First-principles data

Q: What does r²SCAN give for a neutral rhodium-on-scandium antisite defect in B2 ScRh (32-atom host supercell)?
A: The average outward displacement of the defect's nearest neighbors is 0.048 Å and the displacement d_max of the most displaced host atom is 0.136 Å.

Q: What does HSEsol give for a freestanding sheet of monoclinic WMoO4 in Cm, No. 8 (2 layers thick)?
A: The ionization potential is 7.11 eV.

Measurements on Li2O (Fm-3m) find a volume of 8.18 Å³/atom (diffraction).
Task: estimate the vdW-DF-cx result for Li2O in Fm-3m.
Answer: mean atomic volume 8.7 A^3/atom

Task: estimate the HSE06@PBE result for a freestanding sheet of Ga6Se5S (remark: doubtful).
Answer: ionization potential 6.25 eV

Task: estimate the revPBE result for monoclinic SnMoSeS3 in Pm, No. 6 (remark: doubtful: it includes the strain energy of another functional's geometry).
Answer: formation enthalpy -0.32 eV atom⁻¹

Q: What does GGA-PBE give for a neutral sodium-on-calcium antisite defect in cubic Na3CaLuSe4 in P-43m, No. 215 (36-atom supercell, elemental reference states)?
A: The defect formation energy is 1.86 eV.

Experimentally, TaN (phase not stated) has a work function of 4.3 eV (film, approximate, gate metal).
Q: What does GGA-PBEsol give for a θ-tantalum nitride(11-20) slab (thickness t = 10.2 Å)?
A: The work function Φ is 4.50 eV.

Task: estimate the GGA-PBEsol result for the (001) surface of ZrTi2N3 in Immm (18.4 Å film).
Answer: density of states N(E) averaged over approximately EF ± 0.2 eV 0.419 states/eV per atom